DFT results

a BrCl2Na3(110) slab (space group I4/mmm, No. 139) (11.4 Å film) was studied in LDA, where its ionization energy equals 6.8 eV.
A sheet of Mo4Se5S3 (space group Cm) (1 layer) was studied in LDA (remark: doubtful), where its ionization energy equals 5.7 eV.
an As2CdSn(11-20) slab (space group R-3m, No. 166) (4.0 Å film) was studied in rSCAN, where its ionization energy equals 5.3 eV.
an ordered Ga0.25Al0.75As0.75Sb0.25(010) slab (space group Cm, No. 8) (8.1 Å film) was studied in PBE0@PBE, where its ionization energy equals 5.8 eV.
an ordered Hf0.5Zr0.5O2(001) slab (space group P21/m, No. 11) (7.1 Å film) was studied in HSE06@PBE (remark: doubtful: the cells may differ in a second way, such as a distortion that only some of them made, so their differences needn't come from the stated change), where its ionization energy equals 7.0 eV.
a rutile HfO2(001) slab (space group P42/mnm, No. 136) (9.6 Å film) was studied in PBEsol, where its ionization energy equals 6.0 eV.
In experiments on SZn (phase not stated), the ionisation energy is 7.5 eV. a 9R-SZn(11-20) slab (3.8 Å film) was studied in r²SCAN, where its ionization energy equals 6.5 eV.
Within PBE, a Cd3S2Se(11-20) slab (space group P3m1, No. 156) (6.4 Å film) is found to have an ionization energy of 5.8 eV.
a KS2Y(11-20) slab (space group R-3m, No. 166) (8.1 Å film) was studied in HSE06, where its ionization energy equals 5.3 eV.
Experimentally, TiO2 (P42/mnm) has an ionisation energy of 7.36 eV (single crystal, (001) face, photoelectron spectroscopy). A (001) slab of O2Ti(B) (19.0 Å film) was studied in PBEsol (remark: doubtful: the k-points may have missed a band edge, or a crossing of bands), where its ionization energy equals 7.0 eV.
Within PBEsol, a MgO3Zn2(010) slab (space group Imm2, No. 44) (14.5 Å film) is found to have an ionization energy of 6.2 eV.
Within PBE, a β-NaS(11-20) slab (4.5 Å film) is found to have an ionization energy of 3.9 eV.
a CNa(110) slab (space group I41/acd, No. 142) (4.7 Å film) was studied in AM05, where its ionization energy equals 4.3 eV.
The (100) surface of Si2CGe (space group Pmn21) (8.6 Å film) was studied in PBE, where its ionization energy equals 4.7 eV.
Measurements on SSn (Pnma) find an ionisation energy of 4.71 eV (single crystal, 300 K, XPS). a SSn(110) slab (space group Pnma, No. 62) (3.8 Å film) was studied in HSE06@PBE, where its ionization energy equals 5.5 eV.
a PdSeTe(11-20) slab (space group P3m1, No. 156) (3.9 Å film) was studied in r²SCAN, where its ionization energy equals 4.8 eV.
an ordered AlP0.6As0.4(11-20) slab (space group R3m, No. 160) (4.0 Å film) was studied in PBE+D3(BJ), where its ionization energy equals 5.9 eV.
Within HSE06@PBE, a sheet of SnPtS4 (space group P2/m) (2 layers) is found to have an ionization energy of 6.7 eV.
Within HSE06, the (11-20) surface of Al2NP (space group P3m1) (8.7 Å film) is found to have an ionization energy of 5.5 eV.
The (100) surface of InAlN2 (space group Pna21) (14.4 Å film) was studied in HSE06@PBE, where its ionization energy equals 6.1 eV.
Within HSE06@PBE, an isolated sheet of ordered InSe0.5S0.5 (space group P3m1, No. 156) (2 layers) is found to have an ionization energy of 6.2 eV.
an ORbTl(100) slab (space group P4/nmm, No. 129) (10.2 Å film) was studied in PBEsol, where its ionization energy equals 3.5 eV.
Within HSE06, an ordered Cd0.5Hg0.5S0.5Se0.5(11-20) slab (space group R3m, No. 160) (8.4 Å film) is found to have an ionization energy of 6.1 eV.
Within PBE+D3(BJ), a sheet of rhombohedral Bi2Se3 (space group R-3m) (3 layers) is found to have an ionization energy of 5.5 eV.